Computed values

Formula & Symmetry & System & Method & Atomic volume [Å³/atom] & experiment \\
\hline
MgHgZn$_2$Te$_4$ & P$\bar{4}$m2 & - & GGA-PBE & 32.5 & - \\
ordered Zr$_{0.25}$Ti$_{0.75}$O$_2$ & P$\bar{4}$m2 & at 16 gigapascals & LDA & 10.9 & - \\
Ag4AlVO6 & F222 & +1% uniaxial strain along [010] & PET-OMat-S (machine-learned potential) & 12.6 & - \\
TaW$_3$GeSi$_7$ & Cm & +4.5% axial strain in the [010] direction & PET-OMAD-S (machine-learned potential) & 14.2 & - \\
fluorite-type CoSi2 & Fm-3m & - & r²SCAN & 12.6 & volume = 12.87 Å³/atom (diffraction) \\
BeZnO$_2$ & P3m1 & - & optB88-vdW & 9.5 & - \\
ordered Mg$_{0.5}$Zn$_{0.5}$O & P3m1 & (0001) in-plane biaxial strain of +2% & PET-MAD-S 1.6 (machine-learned potential) & 12.0 & - \\
LaLuAl2O6 & R32 & +3% biaxial strain in the (0001) plane & GGA-PBE & 11.2 & - \\
HfZrGe2O8 & P2 & - & GGA-PBEsol & 10.7 & - \\
NaLiTa$_2$O$_6$ & R32 & - & GGA-PBEsol & 11.3 & - \\
ordered Zr$_{0.25}$Ti$_{0.75}$Si & Pm & -2% axial strain in the [010] direction & MACE-MPA-0 (machine-learned potential) & 15.4 & - \\
BeGeS$_3$ & R3m & (0001) in-plane biaxial strain of -2.4% & PET-MAD-S 1.6+D3(BJ) (machine-learned potential) & 18.3 & - \\